DFT results

Calculations on Al6PAs2Sb3 (P3m1, no. 156) (biaxially strained by +0.75% in the (0001) plane) with PET-OMat-S (machine-learned potential) yield a mean atomic volume of 26.6 Å3/atom.
Calculations on BaBiAsB2O7 (R3) with r2SCAN yield an average electron effective mass of 0.73 mₑ.
With HSE06, we obtain for KNa3Pt2H4 (P-4m2, no. 115) a calculated minimum direct energy gap of 2.093 eV.
Calculations on YRhP (P-62m, no. 189) with vdW-DF-cx yield an electronic density of states near the Fermi level (within about 0.2 eV) of 0.709 states/eV per atom.
Calculations on MgZnSi2Sb4 (I-4, no. 82) with HSE06 yield a harmonic average of the effective mass of holes over crystal directions of 0.163 mₑ.
Calculations on Rb2Cd2SSe2 (C2/m, no. 12) with r2SCAN yield a static εr of 11.7.
With PBEsol, we obtain for scheelite-type NaBiW2O8 (I-4, no. 82) a static εr of 25.9. When Na0.5Bi0.5WO4 (tetragonal scheelite, I41/a) is measured, the static permittivity is 25.7 (ceramic, TE01delta dielectric resonator).
Calculations on wurtzite BeS (under 4.5 GPa) with AM05 yield a mean atomic volume of 13.6 Å3/atom.
Calculations on V4Ni (C2/m, no. 12) (ε_biax = +3% in the (001) plane, all other strains zero) with r²SCAN+rVV10 yield an electronic density of states near the Fermi level (within about 0.2 eV) of 1.027 states/eV per atom, a strain energy of 29.82 meV/atom and a mean in-plane stress σ∥ (positive = tensile) of 12.07 GPa.
Calculations on In2AlP2Bi (P-3m1, no. 164) with r²SCAN+rVV10 (remark: doubtful: it includes the strain energy of another functional's geometry) yield a formation energy from the elements of -0.13 eV per atom.
Calculations on HgZn3S4 (Cm, no. 8) (under 1 GPa) with HSE06 yield a softest optical mode frequency at q = 0 (negative if unstable) of 35.81 cm-1.
With PBEsol, we obtain for Ag2ZnGeS2Te2 (Fmm2) a softest optical mode frequency at q = 0 (negative if unstable) of 24.06 cm-1.
With HISS, we obtain for Ba2PdPtTe2 (Pc, no. 7) a calculated band gap Eg of 0.91 eV.
Calculations on Sc2ZrGaN (P4/mmm, no. 123) with r2SCAN yield a bulk resistivity × MFP, c direction of 13.87 10⁻¹⁶ Ω m².
Calculations on CaRh3GaGe (P-6m2, no. 187) with PET-OMAD-S (machine-learned potential) yield a formation energy from the elements of -0.70 eV per atom.
With PET-OMat-S (machine-learned potential), we obtain for YCoH6 (R-3m) (remark: without LO-TO splitting) an ω_max(Γ) of 1954 cm-1.